At the hybrid DFT (HSE06) level, BeO in F-43m shows a calculated smallest direct gap of 9.466 eV. When BeO (P63mc) is measured, the band gap is 10.5 eV (300 K, average over anisotropy).
According to rev-vdW-DF2, Mo3ReS4Te4 in Pm (under biaxial strain of +0.8% in the (001) plane) has a density of states within about 0.4 eV of the Fermi level of 0.372 states/eV per atom, an energy relative to the unstrained cell of 1.557 meV/atom and a mean in-plane stress, positive in tension of 1.506 GPa.
According to BLYP, L10 NiFe in P4/mmm (remark: without LO-TO splitting) has a top optical phonon of 296 cm⁻¹.
According to DFT (LDA), ZnSnO2 in P4mm has a volume of 15 Å³ per atom.
According to DFT-PBEsol, Si2CO6 in C2 (5 GPa) has a longest distance from O to its first shell of neighbours of 1.610 Å and a change in volume of -5.494 %.
According to rSCAN, CaMn2As2 in P-3m1 (-1% biaxial strain in the (0001) plane) has a largest spin moment on one atom of 3.998 μB.
According to DFT-PBE, Nb has a volume of 18 Å³ per atom. In experiments on it, the volume is 18.07 Å³/atom (diffraction).
At the PET-OMat-S (machine-learned potential) level, Pb2SSe in P4/mmm (under biaxial strain of -1.2% in the (110) plane) shows a volume of 28 Å³ per atom.
At the PBE+D3(BJ) level, AgAlOSe in Pmm2 (at 2 GPa) shows a mean Fermi velocity of 4.942 10⁵ m/s.
According to DFT (LDA), zinc blende GaN has a mean electron mass of 0.16 electron masses. Experimentally, it has an electron mass of 0.15 m_e (zincblende).
According to SevenNet-l3i5 (machine-learned potential), WCoNi2Si8 in P2/m has a volume of 14 Å³ per atom.
At the PBE+U level, cubic SrTiO3 in Pm-3m (uniaxial strain ε = -1.6% along [111]) (remark: without LO-TO splitting) shows a top optical phonon of 547 cm⁻¹. When unstrained SrTiO3 (cubic perovskite, Pm-3m) is measured, the highest zone-centre phonon is 544 cm⁻¹ (single crystal, 300 K, infrared ellipsometry).
According to DFT-PBEsol, rock salt PbS (uniaxial strain ε = -1.2% along [001]) has a calculated band gap of 0.2 eV. Experiment gives unstrained PbS (galena, Fm-3m) a band gap of 0.4 eV.
At the DFT-PBEsol level, a freestanding sheet of Sn2GeTe4Se2 shows a work function of 5.2 eV.
According to revTPSS, CaPd2Ge2 in I4/mmm (8 GPa) has a calculated band gap of 0.0 eV. Experimentally, CaPd2Ge2 (I4/mmm) at ambient pressure has a band gap of 0 eV (a metal, no gap).
According to DFT-PBE, MgInP2C2 in Pmm2 (remark: doubtful) has a density of states within about 0.2 eV of the Fermi level of 0.291 states/eV per atom.
According to DFT (r2SCAN), Mg2CdZn3O6 in Pmmm (under biaxial strain of +0.8% in the (001) plane) has an energy relative to the unstrained cell of 1.321 meV/atom and a mean in-plane stress, positive in tension of 2.640 GPa.
At the rVV10 level, HfPtSe2Te2 in P2/m shows a density of states within about 0.2 eV of the Fermi level of 0.257 states/eV per atom.
According to DFT-PBEsol, InAl5N6 in Cm (uniaxial strain ε = -1% along [100]) has an energy relative to the unstrained cell of 1.015 meV/atom and a uniaxial stress, positive in tension of -2.802 GPa.
At the Stillinger-Weber (force field) level, R8 Si in R-3 (uniaxial strain ε = +1% along [0001]) shows an energy relative to the unstrained cell of 0.310 meV/atom and a uniaxial stress, positive in tension of 0.442 GPa.
At the DFT-PBEsol level, Cu2AuBi in F-43m (remark: doubtful: the k-mesh, or the interpolation on it, may be too coarse) shows a density of states within about 0.2 eV of the Fermi level of 0.473 states/eV per atom and a mean Fermi velocity of 7.371 10⁵ m/s.
At the DFT-PBE level, Zn2SO in Cm (+1.5% shear strain between [001] and [100]) shows a hole mass (harmonic mean over directions) of 0.456 m_e.
According to DFT-PBE, PdSeS in Pca21 (+2% equibiaxial strain in (001), other strain components zero) (remark: doubtful) has a density of states within about 0.4 eV of the Fermi level of 0.235 states/eV per atom.
According to DFT-PBE, LuGa2AlO6 in R3 has a volume of 10 Å³ per atom.